Calculated properties

| Compound | Space group | System | experiment | Functional | Remark | Result |
|---|---|---|---|---|---|---|
| Al2O3 | R3m | (11-20) surface, 9.0 Å film | - | DFT-PBEsol | - | VBM depth below vacuum 6.74 eV |
| TaSnSe$_4$ | P-3m1, no. 164 | I$_\text{Se}$ (next to 3 Sn), site fraction 1/16 | - | PBE+D3(BJ) | - | ΔE$_{sub}$ 0.20 eV |
| Ga$_4$GeS$_8$(110) surface | C2/m, no. 12 | 7.0 Å thick | - | PBE+D3(BJ) | doubtful: it includes the strain energy of another functional's geometry | E$_{surf}$ 0.18 J m-2 |
| PtPdTe$_4$ | P2/m, no. 10 | Pt$_\text{i}^{×}$, supercell of 24 atoms | - | DFT-PBEsol | - | DOS within ~0.4 eV of E$_F$ 0.449 states/eV per atom |
| TiSnSe$_4$ | P2/m, no. 10 | 2D sheet, 1L nanosheet | - | DFT-PBE | - | electron work function 5.58 eV |
| AgAl3 | C2/m | - | - | DFT-PBEsol | - | minimum nearest-neighbour distance 2.737 Å |
| NaLiAl2O4 | C2/m | neutral O vacancy (6-fold site), 32-atom cell | - | r²SCAN+rVV10 | - | calculated widest band gap in the vicinity of the Fermi level 3.896 eV; calculated gap between the highest occupied and lowest unoccupied levels 3.896 eV |
| trigonal Se | P3$_2$21, no. 154 | - | band gap = 1.8 eV (hexagonal selenium, quoted experimental value) | hybrid DFT (HSE06) | - | calculated widest band gap in the vicinity of the Fermi level 1.152 eV; calculated gap between the highest occupied and lowest unoccupied levels 1.152 eV |
| PdNiGeSi(100) surface | Pmn2$_1$, no. 31 | 5.1 Å thick | - | DFT (r2SCAN) | doubtful | DOS within ~0.2 eV of E$_F$ 0.408 states/eV per atom |
| GeSiO$_4$(110) surface | C222$_1$, no. 20 | 15.0 Å thick | - | DFT (LDA) | doubtful: it includes the strain energy of another functional's geometry | E$_{surf}$ 1.07 J m-2 |
| W$_3$S$_4$Se$_2$ | - | 2D sheet | - | DFT (r2SCAN) | doubtful | VBM depth below vacuum 5.93 eV |
| rock-salt MgO(001) surface | - | 17.0 Å thick | surface energy = 1.2 J/m² (rock-salt, (001) face) | DFT-PBE | - | E$_{surf}$ 0.88 J m-2 |